Simulation summary

Q: What does r²SCAN+U give for Fe₄Ti₂O₉ (space group #1)?
A: The density ρ is 4.89 g/cm³ and the E_hull (compound itself excluded from the hull) is 8 meV/atom.

Task: estimate the spin-polarised G0W0@HSE06 (with r²SCAN+U's spin-orbit coupling added) result for Mg₃NiO₄ (space group #221).
Answer: energy separation between spin-up and spin-down conduction band minima from one-shot GW on HSE06 with spin-orbit interaction 0.00 eV, fundamental gap from one-shot GW on top of HSE06 including spin–orbit effects 6.25 eV and HSE06+G0W0+SOC energy of the lowest empty d level relative to the conduction band minimum 0.00 eV

Q: What does PBEsol give for A15 Ti₃Au?
A: The net magnetic moment μ is 0.0 μB per atom.

Task: estimate the r2SCAN result for MnZnGe (space group #129).
Answer: rigidity modulus 43 GPa and tensile modulus 106 GPa

Q: What does r2SCAN give for CuAu-I-type platinum manganese?
A: The K0 is 182 GPa.

In the lab, Zn0.8Co0.2O (alloy, wurtzite, P63mc) shows a band gap of 3.17 eV (nanostructure, UV-Vis absorption).
Task: estimate the PBEsol+DMFT at 600 K, paramagnetic result for Zn₄CoO₅ (space group #156).
Answer: largest single-axis instantaneous local moment from dynamical mean-field theory 2.88 μB, maximum single-axis long-lived local moment of the paramagnetic phase from DMFT 2.86 μB and paramagnetic DFT+DMFT gap 1.9 eV

Q: What does AFQMC on the volume (with the RPA's size correction) give for AgCu₂PSe₄ (space group #121)?
A: The AFQMC bulk modulus is 71.5 GPa, the AFQMC equilibrium volume is 21.45 Å3/atom and the relative AFQMC correction to the equilibrium volume is -1.4 %.

Q: What does linear response in r²SCAN give for CaNiGeN (space group P4/nmm)?
A: The electron-phonon coupling constant λ (r2SCAN) is 0.32.